B3LYP run on MgS (space group P6₃mc) finished: calculated band gap = 5.01 eV
PBE0@PBE run on In₃Al₂BN₆ (space group P31m), +0.5% uniaxial strain along [0001] finished: calculated band gap = 2.43 eV
DFT (PBE) run on Te-I finished: calculated band gap = 0.17 eV [experiment: band gap 0.33 eV]
HSE06@PBE run on YInAl₂N₄ (space group Pmmm), at 7.5 GPa finished: calculated band gap = 2.33 eV
HSE06@PBE run on BaNCTeCl (space group P2₁/m), -1.2% biaxial strain in the (100) plane finished: calculated band gap = 3.41 eV
GW (G₀W₀@PBE) run on ScAl₃N₄ (space group P3m1) finished: calculated band gap = 4.45 eV
DFT (PBE) run on Cu₂Ag₅In₃ (space group Pm), at 3 GPa finished: calculated band gap = 0.00 eV
GW (G₀W₀@PBE) run on HfSSe (space group P3m1) finished: calculated band gap = 1.27 eV
PBE0@PBE run on Pb2ZrSnO6 (space group P4/mmm), at 16 GPa finished: calculated band gap = 4.26 eV
HSE06@PBE run on HfZrF₈ (space group C222) finished: calculated band gap = 8.46 eV
PBE+U run on VAlO₃ (space group Pnma) finished: calculated band gap = 2.61 eV
r²SCAN+D3(BJ) run on Al₆P₂As₃Sb (space group Cm), on the lattice of Ga6P2As3Sb finished: calculated band gap = 1.12 eV
GW (G₀W₀@PBE) run on cubic BaZrO₃ (space group Pm3̄m) finished: calculated band gap = 4.59 eV [experiment: band gap 5.0 eV (perovskite, powder, optical spectroscopy)]
rev-vdW-DF2 run on GeBiSb3Te7 (space group P3m1), +1.5% biaxial strain in the (0001) plane (remark: doubtful: the gap is so narrow that the bands may be crossed or inverted) finished: calculated band gap = 0.12 eV
HSE06@PBE run on defect chalcopyrite CdAl₂S₄, at 6 GPa finished: calculated band gap = 4.19 eV [experiment: CdAl2S4 (tetragonal, I-4) at ambient pressure: band gap 4.2 eV (approximate)]
r²SCAN0 run on LiScO₂ (space group Pnma) finished: calculated band gap = 7.11 eV